Q: What does r2SCAN give for TiGeO4 in Cmmm, #65?
A: The volume is 9.9 Å³ per atom.

Task: estimate the PET-OMAD-S (machine-learned potential) result for Zn5Mg3S8 in Pm, #6 (biaxial ε∥ = -2%, (100) plane).
Answer: volume 20.0 Å³ per atom

Task: estimate the PBEsol result for rock-salt NbN.
Answer: volume 10.7 Å³ per atom
When NbN (Fm-3m) is measured, the volume is 10.47 Å³/atom (diffraction).

Q: What does MACE-MPA-0 (machine-learned potential) give for CrScLa2 in Pmm2, #25?
A: The volume is 28.4 Å³ per atom.

Task: estimate the vdW-DF-cx result for SnGaTe2 in P4/mmm, #123.
Answer: volume 29.4 Å³ per atom

Q: What does rev-vdW-DF2 give for Fe2SeTe in P4mm, #99 (biaxial ε∥ = -3.6%, (001) plane)?
A: The volume is 18.7 Å³ per atom.

Q: What does LDA give for SnMgO2 in P4mm, #99?
A: The volume is 16.9 Å³ per atom.

Q: What does rev-vdW-DF2 give for PtVSe4 in P-3m1, #164?
A: The volume is 20.8 Å³ per atom.

Q: What does bond-order (force field) give for ZnCdTe2 in R3m, #160 (biaxial ε∥ = -3.6%, (0001) plane)?
A: The volume is 29.3 Å³ per atom.

Task: estimate the PBEsol result for Ca3Ba2As2O2 in I4/mmm, #139.
Answer: volume 24.0 Å³ per atom

Q: What does rSCAN give for TaCuAl10 in R-3?
A: The volume is 15.7 Å³ per atom.

Q: What does MACE-MPA-0 (machine-learned potential) give for Co2NiSi6 in P-3m1 (at 2 GPa)?
A: The volume is 12.9 Å³ per atom.

Q: What does PBEsol give for HgCd3Te4 in R3m, #160?
A: The volume is 34.5 Å³ per atom.

Q: What does PBEsol give for Ta2HfC3 in C2/m, #12?
A: The volume is 11.3 Å³ per atom.

Q: What does MACE-MPA-0 (machine-learned potential) give for GaInNi4 in P-6m2, #187?
A: The volume is 13.0 Å³ per atom.

Task: estimate the PET-OMat-S+D3(BJ) (machine-learned potential) result for α-Zr2N2S.
Answer: volume 14.3 Å³ per atom
Experimentally, it has a volume of 14.43 Å³/atom (diffraction).